First-principles data

Crystal; Symmetry; expt.; Theory; Result
B2 TiCo; Pm-3m; shear modulus = 54 GPa, Young's modulus = 143 GPa, C11 = 203 GPa (rectangular parallelepiped resonance), C12 = 129 GPa (rectangular parallelepiped resonance), C44 = 68 GPa (rectangular parallelepiped resonance); MACE-MPA-0 (machine-learned potential); "Voigt–Reuss–Hill shear modulus 41.60 GPa; polycrystalline Young's modulus (Hill) 115.0 GPa; elastic constant C11 199.3 GPa; elastic constant C12 144.3 GPa; elastic constant C44 54.88 GPa"
hexagonal-diamond Ge; -; "Ge (Fd-3m): Young's modulus = 131.9 GPa (298 K), Poisson's ratio = 0.207 (isotropic average of measured elastic constants), Vickers hardness = 7.5 GPa (single crystal, 300 K), longitudinal speed of sound = 5.5 km/s (single crystal); Ge (cubic, Fd-3m): shear modulus = 53.82 GPa (298 K)"; Tersoff (force field); "Voigt–Reuss–Hill shear modulus 58.08 GPa; polycrystalline Young's modulus (Hill) 138.8 GPa; E − E(P43212) -484.7 meV per atom; isotropic Poisson ratio (VRH) 0.195; Vickers hardness predicted by an empirical model 8.770 GPa; longitudinal sound speed in the polycrystalline material 5.362 km s⁻¹"